Computed values

| formula | symmetry | case | measured | method | volume [Å³ per atom] |
|---|---|---|---|---|---|
| HfHgS$_2$ | P3m1 | - | - | DFT (PBEsol) | 24.6 |
| As$_2$S$_3$Sb$_2$ | R$\bar{3}$m | - | - | HSE06+D3(BJ) | 21.5 |
| Al$_2$As$_5$Ga$_2$In | Cm | +1.2% isotropic strain within the (010) plane | - | HSE06 hybrid DFT | 24.4 |
| Zn2HgTe3 | I212121 | - | - | HSE06 hybrid DFT | 27.8 |
| CuRuTi$_2$ | Fm$\bar{3}$m | - | - | DFT-LDA | 13.7 |
| AlNi$_2$SbZr$_2$ | I$\bar{4}$2d | - | - | GAM | 18.4 |
| I$_6$K$_2$RbY | R3 | - | - | DFT (PBEsol) | 47.6 |
| Ge$_2$LaMnPd | I$\bar{4}$m2 | - | - | r2SCAN meta-GGA | 19.6 |
| ZrGeO4 | Cmmm | -0.8% biaxial strain in the (010) plane | unstrained ZrGeO4 (I41/a): volume = 10.41 Å³/atom (diffraction) | DFT-LDA | 10.8 |
| Au₂C₄KRb | P4̄m2 | - | - | SevenNet-0 (machine-learned potential) | 27.5 |
| Po$_2$Rb$_3$Se$_2$Ta | Fmm2 | - | - | WC | 39.6 |
| CaCu2InS4 | I-42m | - | - | HSE06 hybrid DFT | 20.0 |
| IrRu | Pmma | - | - | DFT (PBEsol) | 13.7 |
| Cu$_3$Ge$_2$SiTi$_3$ | P$\bar{6}$2m | - | - | DFT (PBEsol) | 13.8 |
| AlB2-type B$_2$Nb | - | -1.6% isotropic strain within the (10$\bar{1}$0) plane | - | PBEsol+SOC | 8.9 |
| CuMoPt | I4mm | - | - | DFT (PBEsol) | 13.8 |
| GaIn$_3$Se$_2$Te$_2$ | Cm | - | - | PET-OMat-S+D3(BJ) (machine-learned potential) | 31.3 |
| Mg$_4$N$_6$PTa | Cm | - | - | optPBE-vdW | 12.3 |
| ordered Na$_{1.5}$Li$_{0.5}$Te | P$\bar{4}$m2 | - | - | BLYP | 31.6 |
| AlHgSbTe | R3m | - | - | DFT (PBEsol) | 31.6 |
| Ge$_2$SSe$_2$Sn$_2$Te | Pmm2 | - | - | r2SCAN+SOC | 26.5 |
| MgZn2O3 | P3m1 | at 5 GPa | - | PET-OMAD-S+D3(BJ) (machine-learned potential) | 11.2 |
| BiLa$_2$O$_2$ | I4/mmm | -1.6% isotropic strain within the (001) plane | - | r2SCAN meta-GGA | 23.2 |
| AlNi$_2$ | Cmc2$_1$ | at 5 GPa | - | HSE06 hybrid DFT | 11.3 |
| SrRuO3 | I4/mcm | -0.5% biaxial strain in the (110) plane | unstrained SrRuO3 (Pnma): volume = 12.08 Å³/atom (diffraction) | r2SCAN meta-GGA | 12.0 |
| Pt$_2$Ta | Immm | - | Pt2Ta (Cmcm): volume = 15.90 Å³/atom (diffraction) | r2SCAN meta-GGA | 15.8 |
| ordered In$_{0.5}$Ga$_{0.5}$N | R$\bar{3}$m | +1.6% isotropic strain within the (10$\bar{1}$0) plane | - | GFN1-xTB (tight binding) | 12.8 |
| Y2ZrScP2 | Immm | +1.6% biaxial strain in the (001) plane | - | r2SCAN+D3(BJ) | 20.9 |
| Se$_8$TeW$_3$ | R$\bar{3}$m | - | - | rVV10 | 24.0 |
| CsF$_6$KZr | P312 | -4.5% isotropic strain within the (10$\bar{1}$0) plane | - | PET-MAD-S 1.6 (machine-learned potential) | 21.9 |
| CuNiSb$_2$ | P$\bar{3}$m1 | -1% isotropic strain within the (11$\bar{2}$0) plane | unstrained CuNiSb2 (P-3m1): volume = 18.26 Å³/atom (diffraction) | r2SCAN meta-GGA | 18.1 |
| LaPd2Al | R-3m | - | - | HSE06 hybrid DFT | 20.9 |